DFT results

| compound | space group | system | method | cell volume per atom [Å^3/atom] | experimental value |
|---|---|---|---|---|---|
| Cs2NaInF6 | Fm-3m | - | PET-MAD-S 1.6 (machine-learned potential) | 17.5 | volume 17.65 Å³/atom (diffraction) |
| AlNbO4 | Pbcn | -2.4% biaxial strain in the (001) plane | PBEsol | 9.8 | - |
| ZB InAs | - | (001) biaxial strain, ε = -1.5% | GFN1-xTB (tight binding) | 27.9 | unstrained InAs (F-43m): volume 27.79 Å³/atom (diffraction) |
| SnGe3Te4 | Cmmm | - | PBE | 28.4 | - |
| Zn$_2$SeTe | P3m1 | (0001) biaxial strain, ε = +1% | PBEsol+D3 | 25.6 | - |
| Al$_2$O$_3$ | R$\bar{3}$ | (0001) biaxial strain, ε = -0.8% | PBEsol | 9.0 | unstrained Al2O3 (R-3c): volume 8.47 Å³/atom (diffraction) |
| YTaO4 | P21 | +2% biaxial strain in the (001) plane | PBEsol | 12.0 | unstrained YTaO4 (P2/c): volume 12.21 Å³/atom (diffraction) |
| C54 TiSi$_2$ | - | (001) biaxial strain, ε = +1.2% | PET-OMAD-S (machine-learned potential) | 14.1 | unstrained TiSi2 (Fddd): volume 14.14 Å³/atom (diffraction) |